Simulation summary

formula, space group, expt., theory, Voigt–Reuss–Hill shear modulus [GPa], aggregate Young's modulus Y (VRH) [GPa], single-crystal elastic constant C11 [GPa], single-crystal elastic constant C12 [GPa], single-crystal elastic constant C44 [GPa], Poisson's ratio νH in the Hill approximation
B2 AlNi, Pm-3m, "shear modulus = 70 GPa (single crystal, aggregate average of measured single-crystal constants), Young's modulus = 190 GPa, C11 = 204.6 GPa (single crystal), C12 = 137 GPa, C44 = 116 GPa, Poisson's ratio = 0.313 (polycrystal, 295 K)", CHGNet 0.3.0 (machine-learned potential), 22.55, 64.59, 167.8, 154.9, 48.49, 0.432